Calculated properties

Compound & Symmetry & Case & Theory & Remark & Result & lab value \\
\hline
TiNb2MoO6 & R3, rhombohedral & - & MACE-MPA-0 (machine-learned potential) & doubtful: it relaxed to a cell whose proportions differ from the given one's by over 8% & elastic constant C44 38.32 GPa; ν (Hill average) 0.430; vL (polycrystal) 6.327 km/s; polycrystalline transverse sound velocity 2.217 km/s; Debye characteristic temperature from elastic data 326.0 K & - \\
Ca2Pt2Zn & Immm, orthorhombic & - & PBEsol & - & Debye characteristic temperature from elastic data 254.0 K & - \\
In5P4Sb & R3m & - & r2SCAN & - & mass per unit volume 4.950 g/cm³; mean nearest-neighbour (NN) spacing 2.579 Å; unit cell dimension a 4.262 Å; c-axis length 52.43 Å; ⟨d⟩ from the In site to its 4 NNs 2.617 Å & - \\
Ti2Mn3Au & P63/mmc, hexagonal & - & PBEsol & without LO-TO splitting & top zone-centre optical mode 347 cm^-1 & - \\
Cd2LaRh & Cmcm, orthorhombic & - & r2SCAN & - & average DOS within approximately ±0.2 eV of the Fermi level 0.528 states/eV per atom & - \\
NbWZr2S8 & P3m1 & - & PBEsol+DMFT & - & maximum long-time d-shell magnetic moment in the paramagnetic phase 0.273 Bohr magnetons; largest instantaneous d-electron local moment 1.696 Bohr magnetons; quasiparticle mass renormalisation 1.184 & - \\
V4Nb2MoWTe16 & Amm2, orthorhombic & - & rVV10 & - & average DOS within approximately ±0.4 eV of the Fermi level 0.544 states/eV per atom; spin polarization ratio near the Fermi energy -5.91 %; largest local magnetic moment (spin contribution) 1.036 Bohr magnetons & - \\
CsKS & Pnma, orthorhombic & - & PBEsol & - & volume 33.7 Å³ per atom & - \\
Pb2Sn2ZnS5 & R3m & - & MACE-MPA-0 (machine-learned potential) & doubtful: it relaxed to a cell whose proportions differ from the given one's by over 8%; without LO-TO splitting & top zone-centre optical mode 256 cm^-1 & - \\
Ga2TeSe & P63mc, hexagonal & - & GW (G0W0 from HSE06) & - & calculated direct band gap 1.753 eV & GaTe0.5Se0.5 (alloy, monoclinic, C2/m): band gap = 1.8 eV (nanostructure, photoluminescence) \\
GdAgOSe & P4/nmm & - & HSE06 & - & volume 18.7 Å³ per atom & - \\
NiSeBr & C2/m, monoclinic & on the lattice of PdSeBr & rev-vdW-DF2 & doubtful: the gap is so narrow that the bands may be inverted & direction-averaged hole mass mh (harmonic mean) 1.096 m0 & - \\
HfSi6C3Ge4 & R3m, rhombohedral & - & PET-MAD-S 1.6 (machine-learned potential) & - & ΔEf 0.19 eV/atom & - \\
Zr2VAl3 & R-3m & spins alternating (10-10) planes & PBEsol & - & average DOS within approximately ±0.4 eV of the Fermi level 0.902 states/eV per atom; largest local magnetic moment (spin contribution) 0.000 Bohr magnetons; relative energy vs. FM start -2.67 meV per V atom & - \\
Cs2NaScCl6 & P4/mmm, tetragonal & P4/mmm order with 67% unlike pairs & MACE-MPA-0 (machine-learned potential) & - & volume 30.8 Å³ per atom & - \\
Ag5S2Cl & C2/m & - & PET-OMat-S (machine-learned potential) & - & volume 21.2 Å³ per atom & - \\